Computed values

DFT (PBEsol) run on InGaN2 (P3m1, no. 156) finished: computed max. energy gap near E_F = 0.301 eV, computed HOMO-LUMO gap = 0.301 eV [measured: In0.5Ga0.5N (alloy, wurtzite, P63mc): band gap = 1.75 eV (film, 295 K, optical absorption)]
hybrid DFT (HSE06) run on c-BP, Hg_B defect, site fraction 1/27 finished: computed max. energy gap near E_F = 1.075 eV, computed HOMO-LUMO gap = 0.000 eV [measured: undoped BP (F-43m): band gap = 2.0 eV (300 K)]
DFT (r2SCAN) run on In2B3N5 (Imm2, no. 44), C_N defect (site 1 of 3), 10% C doping (remark: doubtful: the moment doesn't fit the electron count, so bands are partly filled on this k-mesh) finished: computed max. energy gap near E_F = 1.562 eV, computed HOMO-LUMO gap = 0.000 eV
RPBE run on t-Te finished: computed max. energy gap near E_F = 0.223 eV, computed HOMO-LUMO gap = 0.223 eV [measured: band gap = 0.32 eV]
hybrid DFT (HSE06) run on BiSbSe3, 2D sheet finished: computed max. energy gap near E_F = 1.106 eV, computed HOMO-LUMO gap = 1.106 eV
DFT (r2SCAN) run on SiS2, 2D sheet finished: computed max. energy gap near E_F = 3.861 eV, computed HOMO-LUMO gap = 3.861 eV
DFT (PBE) run on Ti2Si3C5 (R3m), In substituting for Ti (site 2 of 2), 16.7% In finished: computed max. energy gap near E_F = 1.066 eV, computed HOMO-LUMO gap = 0.000 eV
rSCAN run on sphalerite-type CdTe, Cd_Te⁰ defect, supercell of 32 atoms finished: computed max. energy gap near E_F = 1.035 eV, computed HOMO-LUMO gap = 0.000 eV [measured: undoped CdTe (cubic, F-43m): band gap = 1.45 eV]
hybrid DFT (HSE06) run on GeSi9 (R3m) finished: computed max. energy gap near E_F = 1.128 eV, computed HOMO-LUMO gap = 1.128 eV
DFT (PBEsol) run on Si3Ge (P-4m2, no. 115), As_Si defect (next to 2 Ge and 2 Si), site fraction 1/24 finished: computed max. energy gap near E_F = 0.278 eV, computed HOMO-LUMO gap = 0.000 eV
DFT (PBEsol) run on Mg3ZnO4 (Cmmm, no. 65), -1% biaxial epitaxial strain on (001), i.e. {110} referred to the cubic parent cell finished: computed max. energy gap near E_F = 3.393 eV, computed HOMO-LUMO gap = 3.393 eV
DFT (PBEsol) run on SnSiO4 (Cmmm, no. 65), Al_Sn defect, site fraction 1/8 finished: computed max. energy gap near E_F = 2.392 eV, computed HOMO-LUMO gap = 0.000 eV
PBE0@PBE run on LiGeNbO5 (Pnma, no. 62), V_O⁰ defect (site 1 of 4), supercell of 32 atoms finished: computed max. energy gap near E_F = 4.881 eV, computed HOMO-LUMO gap = 4.881 eV
rev-vdW-DF2 run on YSc2AlN4 (C2/m, no. 12), Zr_Sc defect, +1% biaxial strain in the (100) plane ({0001} of the parent hexagonal lattice), 12.5% Zr doping finished: computed max. energy gap near E_F = 0.400 eV, computed HOMO-LUMO gap = 0.000 eV
PBE+D3(BJ) run on Ga2TeSe (P63mc), neutral Ga interstitial, 32-atom cell finished: computed max. energy gap near E_F = 0.252 eV, computed HOMO-LUMO gap = 0.000 eV [measured: GaTe0.5Se0.5 (alloy, monoclinic, C2/m): band gap = 1.8 eV (nanostructure, photoluminescence)]
B3LYP run on delafossite LaCuO2 (R-3m), Y substituting for La, 1 in 8 finished: computed max. energy gap near E_F = 4.393 eV, computed HOMO-LUMO gap = 4.393 eV
HSE06@PBE run on Mg2BeCd2Te5 (Cm, no. 8), S_Te defect (site 3 of 5), site fraction 1/15 finished: computed max. energy gap near E_F = 2.076 eV, computed HOMO-LUMO gap = 2.076 eV
DFT (PBEsol) run on LiBiO3 (R-3, no. 148), V_Bi⁰ defect, supercell of 40 atoms finished: computed max. energy gap near E_F = 0.575 eV, computed HOMO-LUMO gap = 0.070 eV [measured: undoped LiBiO3 (Pccn): optical gap = 1.63 eV (diffuse reflectance)]
rSCAN run on BaCaGa4O8 (Imm2, no. 44), H_i⁰ defect, supercell of 28 atoms finished: computed max. energy gap near E_F = 3.562 eV, computed HOMO-LUMO gap = 0.000 eV
HSEsol run on Sc2AlN3 (Immm, no. 71), Hg_Al defect, -1.5% biaxial strain in the (001) plane (cubic {110}), 1 in 5 substituted (remark: doubtful) finished: computed max. energy gap near E_F = 0.611 eV, cell spin magnetic moment = 0.997 μB
vdW-DF-C09 run on GaAlSb2 (R3m, no. 160), Se_Sb defect (next to 3 Al and 1 Ga), site fraction 1/14 finished: computed max. energy gap near E_F = 0.237 eV, computed HOMO-LUMO gap = 0.000 eV
PBEsol+D3(BJ) run on BiSb3Se3Te3 (Cm, no. 8), P_Te defect (site 3 of 3), site fraction 1/9 finished: computed max. energy gap near E_F = 0.394 eV, computed HOMO-LUMO gap = 0.000 eV
r²SCAN+rVV10 run on rutile ZnF2 (P42/mnm) finished: computed max. energy gap near E_F = 4.138 eV, computed HOMO-LUMO gap = 4.138 eV [measured: band gap = 7.0 eV]
DFT (PBE) run on SiO2 (Fddd, no. 70) finished: computed max. energy gap near E_F = 5.716 eV, computed HOMO-LUMO gap = 5.716 eV [measured: SiO2 (amorphous, fused silica): band gap = 9.0 eV (298 K)]
HSE06@PBE run on CdPbSSe (R3m, no. 160), Zn_Cd defect, site fraction 1/7 finished: computed max. energy gap near E_F = 0.960 eV, computed HOMO-LUMO gap = 0.960 eV
SCAN run on AlB2P3 (Cmc2_1, no. 36) finished: computed max. energy gap near E_F = 1.435 eV, computed HOMO-LUMO gap = 1.435 eV
DFT (PBE) run on Zn2Mn3O8 (P6_3mc, no. 186), Zn_i⁰ defect, supercell of 26 atoms finished: computed max. energy gap near E_F = 0.416 eV, computed HOMO-LUMO gap = 0.000 eV
DFT (PBE) run on Mg2GeSiO6 (R3, no. 146), V_O⁰ defect (site 2 of 2), supercell of 40 atoms finished: computed max. energy gap near E_F = 3.240 eV, computed HOMO-LUMO gap = 3.240 eV
HSE06@PBE run on LiBiHf2O6 (R3, no. 146) finished: computed max. energy gap near E_F = 4.192 eV, computed HOMO-LUMO gap = 4.192 eV
WC run on spinel ZnGa2O4, V_Zn⁰ defect, supercell of 28 atoms finished: computed max. energy gap near E_F = 2.254 eV, computed HOMO-LUMO gap = 0.000 eV
DFT (PBE) run on Ga5P2As3 (I-4m2) finished: computed max. energy gap near E_F = 0.656 eV, computed HOMO-LUMO gap = 0.656 eV [measured: GaAs0.6P0.4 (alloy, F-43m): band gap = 1.91 eV (300 K)]
r²SCANh run on Al2BAs3 (P3m1), Si substituting for B (site 2 of 2), 1 in 6 finished: computed max. energy gap near E_F = 0.279 eV, computed HOMO-LUMO gap = 0.000 eV